Computed values

At the DFT (LDA) level, ScHf2Cu3 (P4/mmm) (on the lattice of ScHf2Rh3) shows a computed bandgap energy of 0.00 eV.
At the SevenNet-0 (machine-learned potential) level, CoMn3B2 (Fmm2) shows a bulk modulus B_0 of 214 GPa.
At the DFT-PBEsol level, TiScN (P-6m2) (remark: without LO-TO splitting) shows a highest optical phonon frequency at Γ of 617 1/cm.
At the DFT-PBEsol level, MgCoGa (I4mm) shows a cell volume per atom of 14.2 Å3/atom.
At the rSCAN level, WSi2C3 (Imm2) (+1.5% uniaxial strain along [001], other dimensions held) shows a DOS within ~0.2 eV of E_F of 0.372 states/eV per atom.
According to r2SCAN+SOC, WSi5C6 (P3m1) has a DOS within ~0.4 eV of E_F of 0.160 states/eV per atom.
According to DFT-PBEsol, InCuAgY (Imm2) has a DOS within ~0.4 eV of E_F of 0.366 states/eV per atom.
At the DFT-r2SCAN level, Al3N2P (Imm2) (+1.6% biaxial strain in the (001) plane, other dimensions held) shows an E(ε) − E(0) of 6.918 meV/atom and an average in-plane stress (σ_xx + σ_yy)/2 (tensile > 0) of 5.259 GPa.
According to TASK, AlIn4Sb3P2 (Cm) (+0.5% biaxial strain in the (001) plane) has a computed minimum direct band gap of 0.950 eV.
According to DFT (LDA), Fe3Co2 (C2/m) (+2.4% biaxial strain in the (001) plane, other dimensions held) has a net spin moment of 2.35 μB per atom.
At the DFT-HSE06 level, Nb2Pd3Pt3 (C222) shows a longitudinal wave velocity of the polycrystalline aggregate of 5.114 km/s, a S-wave velocity of the polycrystalline material of 2.637 km/s and a Debye temperature (elastic) of 354.1 K.
According to rev-vdW-DF2, Pd3Ir3Ge2Si (P-6) has a computed bandgap energy of 0.00 eV.
According to HSE06+BSE, Sr3BaO4 (Pm-3m) (-1% biaxial strain in the (001) plane) has a refractive index at 589 nm including excitonic effects of 2.013.
According to MACE-MPA-0+D3(BJ) (machine-learned potential), Sn2ZrS2Se4 (P3m1) has a bulk modulus B_0 of 31 GPa.
At the DFT-PBEsol level, CdIn2S4 (I-42m) (+1.5% shear strain between [001] and [100]) (remark: doubtful) shows an average ε_∞ of 6.348 and a n_∞ (orientational average) of 2.520. As measured, unstrained CdIn2S4 (Fd-3m) has an electronic permittivity of 6.5 and a refractive index of 2.55.
At the r2SCAN+D3(BJ)-ATM level, 3R-NbS2 (+4.5% shear strain between [11-20] and [0001]) shows a DOS within ~0.2 eV of E_F of 0.923 states/eV per atom, a ⟨v_F⟩ of 2.177 10⁵ m/s, an E(ε) − E(0) of 1.141 meV/atom and a τ_shear of 0.413 GPa.
According to DFT-HSE06, NbKO3 (R-3) has a computed minimum direct band gap of 5.558 eV.
According to HSE03, SnCu2S3 (Imm2) (at 12 GPa) has a frequency of the lowest Γ-point optical mode (negative values denote imaginary frequencies) of 45.78 1/cm.
At the DFT-PBEsol level, antifluorite Mg2Ge shows a modulus of rigidity (Hill average) of 43.18 GPa, a Hill-averaged Young's modulus of 101.9 GPa, an elastic modulus C11 of 112.4 GPa, an elastic modulus C12 of 23.44 GPa, an elastic modulus C44 of 42.34 GPa and a ν_VRH of 0.180. Experimentally, Mg2Ge (Fm-3m) has a shear modulus of 46.8 GPa (Voigt average from measured stiffnesses), a C11 of 118 GPa (single crystal, 298 K, adiabatic), a C12 of 23 GPa and a C44 of 46.5 GPa (sound velocities).
According to HSE12, Ni5SiP (P4/mmm) has a computed bandgap energy of 0.00 eV.
According to PET-OMat-S (machine-learned potential), Ta4CoSi (I422) (-0.8% uniaxial strain along [110]) (remark: without LO-TO splitting) has a highest optical phonon frequency at Γ of 413 1/cm.
According to DFT-HSE06, Mo4WNb3 (P4/mmm) has a formation energy of -0.13 eV/atom.
At the DFT (LDA) level, Hg4BeSe5 (I-4) (remark: doubtful: it includes the strain energy of another functional's geometry) shows a formation energy of -0.31 eV/atom.
According to PET-OMat-S (machine-learned potential), CuTi2Ge (P4/mmm) (+1% biaxial strain in the (001) plane) has a cell volume per atom of 15.0 Å3/atom.
According to DFT-PBEsol, In2Ga2AlAs5 (I-4m2) (on the lattice of In2Ga2AlSb5) (remark: without LO-TO splitting) has a highest optical phonon frequency at Γ of 284 1/cm.
According to DFT-PBEsol, ZrHfCO (P4/mmm) has an elastic modulus C13 of 91.64 GPa, an elastic modulus C33 of 581.0 GPa, an elastic modulus C44 of 100.4 GPa, a ν_VRH of 0.267, a longitudinal wave velocity of the polycrystalline aggregate of 6.412 km/s and a S-wave velocity of the polycrystalline material of 3.613 km/s.
According to DFT-PBEsol, RhMn5 (P-62m) has a frequency of the lowest Γ-point optical mode (negative values denote imaginary frequencies) of 178.7 1/cm.
According to DFT-PBEsol, Zn2Cd3Te5 (I-4m2) has a bulk modulus B_0 of 45 GPa.
According to HSE12, hexagonal ZrO (remark: without LO-TO splitting) has a highest optical phonon frequency at Γ of 541 1/cm.
According to DFT-PBEsol, SnInPd6 (Fm-3m) has a bulk modulus B_0 of 176 GPa.
According to PET-OMAD-S (machine-learned potential), NiB (I41/amd) (remark: without LO-TO splitting) has a highest optical phonon frequency at Γ of 786 1/cm.
At the DFT-PBEsol level, CdBeZn2S4 (P3m1) shows a Debye temperature (elastic) of 338.1 K.